{"compound": "Pb2ZrSnO6 (lead zirconium tin oxide)", "space_group": "Cm", "system": "+1.2% equibiaxial strain in (001)", "method": "LAK", "calculated min. direct gap [eV]": 3.217}
{"compound": "SiSe2", "space_group": "C2", "system": "+2% biaxial (001) strain at constant perpendicular cell length", "method": "GGA-PBEsol", "calculated min. direct gap [eV]": 1.470}
{"compound": "Au2ClBr", "space_group": "I41md", "system": "-1.2% equibiaxial strain in (001)", "method": "PBE0@PBE", "calculated min. direct gap [eV]": 3.685}
{"compound": "Sr2BiNbO6 (strontium bismuth niobium oxide)", "space_group": "I4/m", "method": "AM05", "calculated min. direct gap [eV]": 2.141}
{"compound": "Bi4TeSe5", "system": "2D sheet", "method": "r²SCAN", "calculated min. direct gap [eV]": 1.494}
{"compound": "anatase HfO2", "space_group": "I41/amd", "system": "+0.5% biaxial strain in the (001) plane", "method": "vdW-DF", "calculated min. direct gap [eV]": 4.577, "lab value": "unstrained HfO2 (phase not stated): smallest direct gap 5.9 eV"}
{"compound": "GaBNP", "space_group": "R3m", "method": "PBE+D3(BJ)", "calculated min. direct gap [eV]": 0.780}
{"compound": "AlNbO4 (aluminum niobium oxide)", "space_group": "P-421m", "method": "GGA-PBEsol", "calculated min. direct gap [eV]": 2.836}
{"compound": "CaSO4", "space_group": "F-43m", "method": "HSE06@PBE", "calculated min. direct gap [eV]": 6.686}
{"compound": "AgSbTi2O6", "space_group": "R3", "system": "-2.25% equibiaxial strain in (0001)", "method": "GGA-PBEsol", "calculated min. direct gap [eV]": 2.494}
{"compound": "quartz (SiO2)", "space_group": "P3221", "system": "ε_[0001] = +1%, uniaxial", "method": "GLLB-SC", "calculated min. direct gap [eV]": 9.905, "lab value": "unstrained SiO2 (P42/mnm): optical gap 8.75 eV (single crystal, 290 K, optical absorption threshold)"}
{"compound": "HfSiO4", "space_group": "F-43m", "system": "at 1.5 GPa", "method": "SCAN", "calculated min. direct gap [eV]": 5.356}
{"compound": "defect chalcopyrite ZnGa2Se4", "method": "LDA (VWN)", "calculated min. direct gap [eV]": 1.330, "lab value": "band gap 2.2 eV (defect chalcopyrite, 298 K, approximate)"}
{"compound": "KNbCl6 (potassium niobium chloride)", "space_group": "F-43m", "system": "+1.6% equibiaxial strain in (001)", "method": "HSE", "calculated min. direct gap [eV]": 3.031}
{"compound": "La3LuO6 (lanthanum lutetium oxide)", "space_group": "Pm", "system": "+1.8% shear deformation between [001] and [010]", "method": "GGA-PBE", "calculated min. direct gap [eV]": 4.065}
{"compound": "BaSrPdO3", "space_group": "Imm2", "system": "at 3 GPa", "method": "GGA-PBE", "calculated min. direct gap [eV]": 0.666}
{"compound": "HfZrO4", "space_group": "P-4m2", "system": "+3% uniaxial strain along [001]", "method": "r²SCAN", "calculated min. direct gap [eV]": 4.936}
{"compound": "Lu3NbO7 (lutetium niobium oxide)", "space_group": "Cmcm", "system": "in the La3NbO7 lattice", "method": "HSE06@PBE", "calculated min. direct gap [eV]": 4.817, "lab value": "unstrained Lu3NbO7 (alloy, Fm-3m): band gap 3.8 eV (absorption edge in optical transmission)"}
{"compound": "WMoSe4 (tungsten molybdenum selenide)", "space_group": "P-6m2", "system": "+2% biaxial (0001) strain at constant perpendicular cell length", "method": "HSE06@PBE", "calculated min. direct gap [eV]": 1.756, "lab value": "unstrained WMoSe4 (alloy, P63/mmc): smallest direct gap 1.56 eV (optical absorption at room temperature)"}
{"compound": "LuInTa2O8 (lutetium indium tantalum oxide)", "space_group": "P2", "method": "HSE06@PBE", "calculated min. direct gap [eV]": 5.636}
{"compound": "Al3As2Sb", "space_group": "P3m1", "system": "-4.5% biaxial (11-20) strain at constant perpendicular cell length", "method": "PBE+D3", "calculated min. direct gap [eV]": 0.872}
{"compound": "vacancy-ordered double perovskite Cs2SnI6", "system": "ε_[111] = -2%, uniaxial", "method": "GLLB-SC", "calculated min. direct gap [eV]": 0.941}
{"compound": "K2PtI6 (potassium platinum iodide)", "space_group": "Fm-3m", "method": "GGA-PBEsol", "remark": "doubtful: the gap is so narrow that the bands may be crossed or inverted", "calculated min. direct gap [eV]": 0.147, "lab value": "K2PtI6 (P4/mnc): band gap 1.36 eV (powder)"}
{"compound": "SnZnO2 (tin zinc oxide)", "space_group": "P3m1", "system": "at p = 10 GPa", "method": "revPBE", "remark": "doubtful: the gap is so narrow that the bands may be crossed or inverted", "calculated min. direct gap [eV]": 0.135}